| crystal | symmetry | functional | remark | longitudinal sound velocity vl (polycrystalline) [km/s] | polycrystalline transverse sound velocity [km/s] | θD from the mean sound velocity [K] | measured |
|---|---|---|---|---|---|---|---|
| elemental silicon (Si) | - | Tersoff (force field) | - | 8.673 | 4.950 | 603.3 | longitudinal speed of sound 9.04 km/s, transverse speed of sound 5.34 km/s, Debye temperature 650 K (diamond, 0 K) |
| gallium monophosphide (GaP) | - | GFN1-xTB (tight binding) | - | 5.700 | 3.220 | 377.4 | longitudinal speed of sound 6.32 km/s (298 K), transverse speed of sound 3.75 km/s, Debye temperature 446 K (300 K) |
| zinc-blende mercury(II) sulfide | - | LDA | doubtful | 3.311 | 1.330 | 153.7 | HgS (cinnabar, P3121): longitudinal speed of sound 2.4 km/s, transverse speed of sound 1.27 km/s; HgS (phase not stated): Debye temperature 152 K (calorimetric, extrapolated to 0 K) |
| NaTh3 | #221 | PET-OMat-S (machine-learned potential) | - | 2.816 | 1.543 | 161.2 | - |
| In3Al3Sb2PAs3 | #157 | PET-OMat-S+D3(BJ) (machine-learned potential) | - | 4.493 | 2.425 | 268.5 | - |
| zinc-blende copper monochloride | - | PET-OMAD-S+D3(BJ) (machine-learned potential) | - | 4.148 | 1.230 | 159.6 | longitudinal speed of sound 3.512 km/s (zincblende, Hill average from single-crystal stiffnesses, ultrasonic pulse), transverse speed of sound 1.456 km/s (zincblende, Hill average from single-crystal stiffnesses, ultrasonic pulse), Debye temperature 240 K (sphalerite, 300 K) |
| RbHgF3 | #221 | GGA-PBE | - | 3.477 | 1.590 | 197.2 | - |
| zinc-blende ZnO | - | SevenNet-l3i5 (machine-learned potential) | - | 5.870 | 2.677 | 388.2 | ZnO (P63mc): longitudinal speed of sound 6.33 km/s, transverse speed of sound 2.72 km/s; ZnO (wurtzite, P63mc): Debye temperature 416 K (extrapolated to 0 K) |
| Hf2SnGeO8 | #71 | GGA-PBE | - | 6.457 | 3.539 | 513.7 | - |
| Cs2InAlCl6 | #225 | GGA-PBEsol | - | 3.200 | 1.612 | 173.8 | - |
| InGa3SbP3 | #160 | GFN1-xTB (tight binding) | - | 4.840 | 2.495 | 286.7 | - |
| aluminium antimonide (AlSb) | - | LDA | - | 4.760 | 2.671 | 288.7 | longitudinal speed of sound 4.91 km/s, transverse speed of sound 2.84 km/s, Debye temperature 295.4 K (zincblende, from elastic constants, referred to 0 K) |
| FeNi2Al3 | #164 | GGA-PBEsol | - | 6.498 | 3.085 | 456.3 | - |
| gallium monoarsenide (GaAs) | - | PET-OMat-S+D3(BJ) (machine-learned potential) | - | 4.759 | 2.736 | 318.2 | longitudinal speed of sound 5.24 km/s, transverse speed of sound 3.35 km/s (300 K), Debye temperature 355 K (zincblende) |
| Sc4AlInN6 | #12 | GGA-PBEsol | - | 8.835 | 5.269 | 782.2 | - |
| Al4GaAsSb4 | #8 | PET-OMAD-S (machine-learned potential) | - | 4.572 | 2.587 | 283.1 | - |
| perovskite barium metastannate | - | optB86b-vdW | - | 6.212 | 3.675 | 499.9 | longitudinal speed of sound 6373 m/s, or 6.373 km/s (ceramic, 95% dense, ultrasonic pulse-echo), transverse speed of sound 3.81 km/s (at 95% of the theoretical density, at room temperature, by ultrasonic pulse-echo, on a sintered polycrystal), Debye temperature 522 K (cubic, ceramic, from elastic constants) |
| Li3AlGa2O6 | #12 | GGA-PBEsol | - | 7.493 | 4.401 | 709.0 | - |
| diamond-cubic Ge | Fd-3m | SevenNet-0 (machine-learned potential) | - | 3.395 | 1.504 | 175.8 | longitudinal speed of sound 5.41 km/s, transverse speed of sound 3.26 km/s, Debye temperature 360 K (diamond type) |
| HgTe | F-43m | GGA-PBE | doubtful | 2.567 | 1.216 | 122.5 | longitudinal speed of sound 2.76 km/s (298 K), Debye temperature 148 K (zincblende, calorimetric, low-temperature limit) |
| In4Al2B2Sb7As | #38 | MACE-MPA-0 (machine-learned potential) | - | 3.831 | 1.910 | 207.8 | - |
| CoCu | #164 | GGA-PBEsol | - | 5.663 | 2.915 | 438.8 | - |
| monteponite (cadmium monoxide) | - | PBE+D3(BJ) | doubtful | 5.180 | 2.639 | 371.4 | Debye temperature 450 K |
| GeSnSi4N8 | Pm | PET-OMat-S (machine-learned potential) | - | 8.174 | 4.432 | 645.5 | - |